Compound; Symmetry; Case; lab value; Functional; Remark; Result
orthorhombic GaIn3As2Sb2; Amm2, #38; +1% (010) biaxial strain; -; r2SCAN meta-GGA; -; "energy relative to the unstrained cell 1.865 meV/atom; mean in-plane stress, positive in tension 0.988 GPa"
monoclinic GeTe3; P21/m, #11; -; -; rev-vdW-DF2; -; density of states within about 0.2 eV of the Fermi level 0.574 states/eV per atom
triclinic C6Al2Cl10N2S4; P-1, #2; -; -; HSE06+D3; -; calculated band gap 1.51 eV
monoclinic NiW2TiSi4; Pm, #6; uniaxial strain ε = +1.2% along [010]; -; HSE06 hybrid DFT; -; calculated band gap 0.00 eV
TiFeNi2; I4/mmm; on the lattice of TiFePt2; -; WC; doubtful; "density of states within about 0.2 eV of the Fermi level 0.904 states/eV per atom; mean Fermi velocity 2.842 10⁵ m/s; spin polarisation near the Fermi level -53.04 %; largest spin moment on one atom 2.661 μB"
La2FeAlO6; C2/m; -; -; mBJ; -; largest spin moment on one atom 4.124 μB
tetragonal RuCs2Cl5Br; I4mm, #107; -; -; r2SCAN meta-GGA; -; "density of states within about 0.2 eV of the Fermi level 0.552 states/eV per atom; spin polarisation near the Fermi level -100 %; largest spin moment on one atom 1.507 μB"
Sc4GeTe3; Pm-3m; -; -; DFT-LDA; -; density of states within about 0.2 eV of the Fermi level 0.437 states/eV per atom
orthorhombic Ga3Ni5; Cmmm, #65; -; a = 6.72, b = 7.53, c = 3.77 Å (diffraction, on the paper's own axes); DFT (PBEsol); -; "density 9.129 g/cm³; mean distance to the nearest neighbour 2.435 Å; lattice constant a 6.661 Å; lattice constant b 7.426 Å; lattice constant c 3.696 Å; mean distance from the Ni site to its first shell of neighbours 2.606 Å"
triclinic C4Br4S3; P-1, #2; -; -; r²SCAN+rVV10; -; formation energy 0.06 eV/atom
orthorhombic AuS2Cl; C2221, #20; uniaxial strain ε = -1% along [100]; -; PBEsol+D3; -; hole mass (harmonic mean over directions) 1.611 m_e
monoclinic PtYSiGe; C2/m, #12; -; -; DFT (PBEsol); -; formation energy -0.95 eV/atom